Ba3CeS7 in Imm2, orthorhombic
functional: r²SCAN+rVV10
volume: 27.6 Å³/atom

Mg2RuSi2 in C2/m, monoclinic
functional: DFT-r2SCAN
volume: 16.8 Å³/atom

LuPdAl in P-62m, hexagonal
functional: DFT-r2SCAN
volume: 18.9 Å³/atom

Rb2InGe4As7 in Cm, monoclinic, spin polarization neglected
functional: r²SCAN+rVV10
volume: 27.5 Å³/atom

BaY2O2 in I4/mmm, tetragonal
functional: DFT-r2SCAN
volume: 29.2 Å³/atom

Mg2Ge3O8 in P4332, cubic
functional: DFT-HSE06
volume: 10.8 Å³/atom

Ho3N2 in P-3m1, trigonal
functional: DFT-r2SCAN
volume: 17.8 Å³/atom

Zr4RuPd in P4/mcc, tetragonal
functional: DFT-r2SCAN
volume: 20.2 Å³/atom

LiCu2TaSe4 in P-42m, tetragonal
functional: DFT-HSE06
volume: 25.9 Å³/atom

Gd2NiP2 in P63/mmc, hexagonal
functional: DFT-r2SCAN
volume: 19.6 Å³/atom

ScMg8 in I4/mmm, tetragonal
functional: DFT-r2SCAN
volume: 22.6 Å³/atom

Hf6O2N in P-31m
functional: DFT-r2SCAN
volume: 15.3 Å³/atom

CaAgAs in Pnma, orthorhombic
functional: DFT-r2SCAN
volume: 21.6 Å³/atom
measured: CaAgAs (P-62m): volume = 21.32 Å³/atom (diffraction)

CrCo6Ga5 in P-3m1, trigonal
functional: DFT-r2SCAN
volume: 11.6 Å³/atom

Ga2SnO4 in Ama2, orthorhombic
functional: DFT-HSE06
volume: 15.1 Å³/atom

S in C2/c, monoclinic
functional: HSE06+D3
volume: 23.8 Å³/atom
measured: S (Fddd): volume = 25.76 Å³/atom (298 K, diffraction)